Be2SnPbPAs3 in P1 by MACE-MPA-0 (machine-learned potential) → volume per atom 22.4 Å3/atom
TiMo8 in I4/mmm by r2SCAN+SOC → volume per atom 15.6 Å3/atom
Cu3AgHg2Si2Se4Te4 in C2 by MACE-MPA-0+D3(BJ) (machine-learned potential) → volume per atom 25.9 Å3/atom
LaCe5CoSn2 in Amm2 by DFT-PBEsol → volume per atom 25.2 Å3/atom
SnPb3Se2Te2 in Fmm2 by DFT (r2SCAN) → volume per atom 32.5 Å3/atom
SrYAu2Zn2 in C2/m by DFT (r2SCAN) → volume per atom 22.9 Å3/atom
La4Zn4SiGe3 in Imm2 by DFT (r2SCAN) → volume per atom 23.0 Å3/atom
3R-MoTe2 by r2SCAN+rVV10 → volume per atom 25.9 Å3/atom [experiment: MoTe2 (P63/mmc): volume = 24.96 Å³/atom (diffraction)]
Ba2Sr2Ir2O9 in P-3m1 by DFT-PBEsol → volume per atom 15.5 Å3/atom
Ca6SnSiO2 in Fm-3m by AM05 → volume per atom 21.2 Å3/atom
MnAgIn2SeS3 in Cm by DFT-PBEsol → volume per atom 24.3 Å3/atom
MoBr2Cl2 in C2/m by r2SCAN+rVV10 → volume per atom 25.1 Å3/atom
Ga4BNP4 in Cm by DFT-PBEsol → volume per atom 16.3 Å3/atom
EuRh2Ge2 in I4/mmm by DFT (r2SCAN) → volume per atom 18.3 Å3/atom
CoCuInSb in Pmn21 by PET-OMat-S (machine-learned potential) → volume per atom 17.1 Å3/atom
LaYBiSc3O9 in Cm by DFT-PBEsol → volume per atom 13.0 Å3/atom
Zr2Nb2Ta4SiGe3 in I4mm by GAM → volume per atom 17.5 Å3/atom
LaY5PSb5 in Cm by DFT-PBEsol → volume per atom 28.2 Å3/atom
Mg4Hf3ZrRh4Ga4 in P-43m by DFT (r2SCAN) → volume per atom 16.7 Å3/atom
Mn5Ir in P-62m by MACE-MPA-0 (machine-learned potential) → volume per atom 11.6 Å3/atom
HfTaW2Si2 in Fmm2 by DFT-PBEsol → volume per atom 15.4 Å3/atom
BaSrO2 in Cmmm by r2SCAN+D4 → volume per atom 24.8 Å3/atom
In2TeMoO8 in Cmmm by MACE-MPA-0 (machine-learned potential) → volume per atom 12.9 Å3/atom
Ca4Co4BC3 in I4mm by DFT (r2SCAN) → volume per atom 15.8 Å3/atom